Computed values

Q: What does r²SCAN+D3(BJ)-ATM give for Li2LaInO4 (I-42m) (remark: without LO-TO splitting)?
A: The ω_max(Γ) is 550 cm^-1.

Task: estimate the PET-OMat-S (machine-learned potential) result for Ca1 Ge2 O5 (P-1, #2) (-1% biaxial strain in the (100) plane) (remark: without LO-TO splitting).
Answer: ω_max(Γ) 824 cm^-1

Q: What does PET-OMat-S (machine-learned potential) give for C1 N1 Ta2 V2 (Imm2, #44) (remark: without LO-TO splitting)?
A: The ω_max(Γ) is 710 cm^-1.

Task: estimate the PBEsol result for Pt2 Sc1 Sn1 (P4/mmm, #123) (remark: without LO-TO splitting).
Answer: ω_max(Γ) 222 cm^-1

Q: What does PBEsol give for γ''-NbNi3 (+1% uniaxial strain along [001]) (remark: without LO-TO splitting)?
A: The ω_max(Γ) is 247 cm^-1.

Task: estimate the r2SCAN result for GaAl7N8 (Cmmm) (+1% biaxial strain in the (001) plane) (remark: without LO-TO splitting).
Answer: ω_max(Γ) 778 cm^-1

Task: estimate the r2SCAN result for Cu1 La1 S2 (P3m1, #156) (remark: without LO-TO splitting).
Answer: ω_max(Γ) 321 cm^-1

Q: What does MACE-MPA-0 (machine-learned potential) give for Bi1 Cs1 S2 (R3m, #160) (remark: without LO-TO splitting)?
A: The ω_max(Γ) is 232 cm^-1.

Task: estimate the PET-OMat-S (machine-learned potential) result for Ba2 Br6 Cs1 Tl1 (R3, #146) (remark: without LO-TO splitting).
Answer: ω_max(Γ) 128 cm^-1

Task: estimate the PET-OMat-S (machine-learned potential) result for Li2 Na2 O4 Ti1 (C2/m, #12) (remark: without LO-TO splitting).
Answer: ω_max(Γ) 629 cm^-1

Q: What does PET-OMat-S (machine-learned potential) give for Pd1 Ta1 (P4/nmm, #129) (+3% biaxial strain in the (001) plane) (remark: without LO-TO splitting)?
A: The ω_max(Γ) is 176 cm^-1.

Measurements on GaTe (monoclinic layered, C2/m) find a highest zone-centre phonon of 283 cm⁻¹ (single crystal, 300 K, micro-Raman).
Task: estimate the LDA result for rocksalt GaTe (remark: without LO-TO splitting).
Answer: ω_max(Γ) 92 cm^-1

Q: What does SevenNet-0 (machine-learned potential) give for TaNbP2O10 (Amm2) (remark: without LO-TO splitting)?
A: The ω_max(Γ) is 1026 cm^-1.

Q: What does PBEsol give for C1 Cr2 Ga2 Y1 (P4/mmm, #123) (remark: without LO-TO splitting)?
A: The ω_max(Γ) is 677 cm^-1.

Task: estimate the r²SCAN+D3(BJ) result for Cs1 H2 I1 (Pmmn, #59) (remark: without LO-TO splitting).
Answer: ω_max(Γ) 4347 cm^-1

Task: estimate the PBEsol result for Cu1 La1 Ni1 Y1 (Amm2, #38) (remark: without LO-TO splitting).
Answer: ω_max(Γ) 164 cm^-1

Q: What does r2SCAN give for Cu2 Ge1 Si1 Sr2 (P-6m2, #187) (remark: without LO-TO splitting)?
A: The ω_max(Γ) is 291 cm^-1.

Q: What does PBEsol give for C1 Si1 Ti2 (P63/mmc, #194) (+1.5% biaxial strain in the (0001) plane, other dimensions held) (remark: without LO-TO splitting)?
A: The ω_max(Γ) is 626 cm^-1.

Q: What does HSE06 give for Sn1 V5 (Cmmm, #65) (remark: without LO-TO splitting)?
A: The ω_max(Γ) is 339 cm^-1.

Task: estimate the PBEsol result for As2 Bi1 Ga4 P1 (I-4, #82) (-0.8% biaxial strain in the (110) plane) (remark: without LO-TO splitting).
Answer: ω_max(Γ) 332 cm^-1

Task: estimate the LDA result for Pb1 Se1 Sn1 Te3 Zn2 (Pm, #6) (remark: without LO-TO splitting).
Answer: ω_max(Γ) 205 cm^-1

Q: What does r²SCAN+rVV10 give for Hf1 Se2 Te2 Ti1 (P3m1, #156) (+2% biaxial strain in the (0001) plane, other dimensions held) (remark: without LO-TO splitting)?
A: The ω_max(Γ) is 270 cm^-1.

Q: What does EAM (force field) give for Co6 Mo1 Ta1 (P4/mmm, #123) (remark: without LO-TO splitting)?
A: The ω_max(Γ) is 290 cm^-1.

Q: What does MACE-MPA-0 (machine-learned potential) give for Sc4As3Se (Cmmm) (on the lattice of Sc4Sb3Se) (remark: without LO-TO splitting)?
A: The ω_max(Γ) is 203 cm^-1.